Computed values

Q: What does HSEsol give for Bi2 O6 U1 in P-3m1, #164?
A: The theoretical smallest direct gap is 3.229 eV.

Q: What does MS2 give for Br3 Ca1 K1(10-11) surface in R-3, #148 (12.5 Å film)?
A: The theoretical smallest direct gap is 4.715 eV.

Q: What does HSE06 give for O3 Se1 Sr1(100) surface in P21/m, #11 (12.6 Å film)?
A: The theoretical smallest direct gap is 5.279 eV.

Task: estimate the HSE06 result for the (010) surface of Cs2Tl3Cl5 in C2/m (6.8 Å film).
Answer: theoretical smallest direct gap 3.832 eV

Experimentally, SbO2 (Pna21) has a band gap of 3.26 eV (powder, UV-vis absorption at room temperature).
Q: What does LDA give for beta-SbO2?
A: The theoretical smallest direct gap is 2.300 eV.

Task: estimate the HSE06 result for Rb1 Sc1 Te2(11-20) surface in P63/mmc, #194 (10.6 Å film).
Answer: theoretical smallest direct gap 1.827 eV

Q: What does HSE06 give for I1 Na1 O4(001) surface in C2/c, #15 (8.8 Å film)?
A: The theoretical smallest direct gap is 4.165 eV.

Q: What does PBEsol give for Li2 Si1 Zn1 in F-43m, #216?
A: The theoretical smallest direct gap is 1.246 eV.

Q: What does HISS give for Ba4 Br1 H1 N2(11-20) surface in R-3m, #166 (6.0 Å film)?
A: The theoretical smallest direct gap is 1.622 eV.

Q: What does HSE06 give for Br1 H1 K2 O1(010) surface in P21/m, #11 (8.4 Å film)?
A: The theoretical smallest direct gap is 4.837 eV.

Task: estimate the HISS result for a sheet of Ge1 In1 S3 in P-31m, #162 (2 layers).
Answer: theoretical smallest direct gap 3.327 eV

Task: estimate the HSE06 result for La1 O6 Pb1 Sb1 in P312, #149.
Answer: theoretical smallest direct gap 3.933 eV